First-principles data

NaCuFeO$_2$ in Pnma by DFT (r2SCAN) → largest single-site spin moment (m$_{max}$) 3.670 Bohr magnetons
wolframite-type NiWO$_4$, +2% [100] uniaxial strain by BLYP (remark: not the ground state) → largest single-site spin moment (m$_{max}$) 1.563 Bohr magnetons; vs observed: NiWO4 (P2/c): ordered moment = 2.25 μB (for Ni, by neutron diffraction, on a single crystal)
GdNi$_{10}$Si$_2$ in Immm by PBE+U → largest single-site spin moment (m$_{max}$) 6.890 Bohr magnetons
NiSb$_2$F$_{12}$ in P$\bar{1}$ by DFT-LDA → largest single-site spin moment (m$_{max}$) 1.688 Bohr magnetons
BiFeO$_3$ in P4mm, -1.6% (001) biaxial strain by vdW-DF → largest single-site spin moment (m$_{max}$) 3.693 Bohr magnetons; vs observed: unstrained BiFeO3 (R3c): ordered moment = 3.8 μB (for Fe, approximate)
MnS$_2$ in Pnnm, +3% (001) biaxial strain by DFT (PBE) → largest single-site spin moment (m$_{max}$) 1.472 Bohr magnetons, energy relative to the unstrained structure 20.89 meV per atom, average in-plane stress (tensile positive) 7.377 GPa; vs observed: unstrained MnS2 (pyrite, Pa-3): ordered moment = 5 μB (for Mn)
CrAlO$_2$Cl$_2$ in Pmm2, +3% [010] uniaxial strain by DFT (PBE) → largest single-site spin moment (m$_{max}$) 2.418 Bohr magnetons
hcp Ni, ferromagnetic (11$\bar{2}$0) sheets with alternating magnetization by DFT (PBEsol) → largest single-site spin moment (m$_{max}$) 0.056 Bohr magnetons, energy with respect to the ferromagnetically initialized state 53.95 meV per Ni atom; vs observed: Ni (Fm-3m): ordered moment = 0.6 μB (for Ni, reduced to saturation at 0 K)
CeLaTe$_6$, sheet, +1% in-plane biaxial strain by DFT (PBEsol) → largest single-site spin moment (m$_{max}$) 0.555 Bohr magnetons, energy relative to the unstrained structure 2.751 meV per atom, average in-plane stress (tensile positive) 1.928 N/m
BaFe2Ta2O9 in I4/mmm by PBE+U → largest single-site spin moment (m$_{max}$) 4.220 Bohr magnetons
Ni$_2$PO$_5$ in I4$_1$/amd by PBE+U → largest single-site spin moment (m$_{max}$) 1.650 Bohr magnetons
Bi2FeGaO6 in R3 by DFT (r2SCAN) → largest single-site spin moment (m$_{max}$) 4.079 Bohr magnetons
Sr$_2$Ni$_2$GeO$_7$ in P2$_1$ by DFT (r2SCAN) → largest single-site spin moment (m$_{max}$) 1.890 Bohr magnetons
CdMn$_2$SnO$_6$ in R3 by DFT-LDA → largest single-site spin moment (m$_{max}$) 3.741 Bohr magnetons
ScCrFeCoO$_6$ in R3 by DFT (PBEsol) → largest single-site spin moment (m$_{max}$) 3.635 Bohr magnetons
VAl$_2$F$_9$ in Cmcm by DFT (r2SCAN) → largest single-site spin moment (m$_{max}$) 1.840 Bohr magnetons
Ba4VRe2O12 in R-3m by DFT (r2SCAN) → largest single-site spin moment (m$_{max}$) 2.070 Bohr magnetons
NbWTiVO$_8$ in Cm by HSEsol → largest single-site spin moment (m$_{max}$) 1.443 Bohr magnetons
K$_2$Mn$_3$PdO$_6$ in R$\bar{3}$m by PBE+U → largest single-site spin moment (m$_{max}$) 3.680 Bohr magnetons
CuInF$_4$ in Cmmm, under +1.8% shear between [010] and [100] by DFT (PBE) → largest single-site spin moment (m$_{max}$) 0.148 Bohr magnetons, energy relative to the unstrained structure 0.099 meV per atom, shearing stress (τ) 0.109 GPa
MnSnO3 in R3c, +2% biaxial strain in the (0001) plane by r2SCAN+rVV10 (remark: doubtful: differences from other cells or methods may come from unequal k-meshes, smearings or other settings) → largest single-site spin moment (m$_{max}$) 4.086 Bohr magnetons
PbMn$_2$SeTe$_2$ in Imm2 by DFT-LDA → largest single-site spin moment (m$_{max}$) 4.156 Bohr magnetons
AgCr3N in P-4m2, No. 115 by HSE03 → largest single-site spin moment (m$_{max}$) 2.717 Bohr magnetons
CuMn$_2$BiTe$_4$ in Cm by DFT (PBE) → largest single-site spin moment (m$_{max}$) 4.149 Bohr magnetons
MnRuIrSn7 in Fmm2 by DFT (PBE) → largest single-site spin moment (m$_{max}$) 2.240 Bohr magnetons
SrCo$_3$Ni$_2$As$_3$ in Cmcm by DFT (PBE) → largest single-site spin moment (m$_{max}$) 0.000 Bohr magnetons
1144-type RbCaFe$_4$As$_4$ by DFT (PBE) → largest single-site spin moment (m$_{max}$) 1.530 Bohr magnetons
NiO in R$\bar{3}$m, +3% (11$\bar{2}$0) biaxial strain by WC → largest single-site spin moment (m$_{max}$) 1.305 Bohr magnetons; vs observed: unstrained NiO (rhombohedral, R-3m): ordered moment = 2 μB (for Ni, neutron diffraction)
CaLaCo$_3$O$_7$ in P2$_1$ by PBE+U → largest single-site spin moment (m$_{max}$) 2.930 Bohr magnetons
Sr$_2$MnGaF$_9$ in P2$_1$ by DFT (r2SCAN) → largest single-site spin moment (m$_{max}$) 4.590 Bohr magnetons
Ge$_2$VBiS$_5$ in P3m1, at 6 gigapascals by HSEsol → largest single-site spin moment (m$_{max}$) 1.799 Bohr magnetons
CoBr$_2$, sheet by PBE+U → largest single-site spin moment (m$_{max}$) 2.642 Bohr magnetons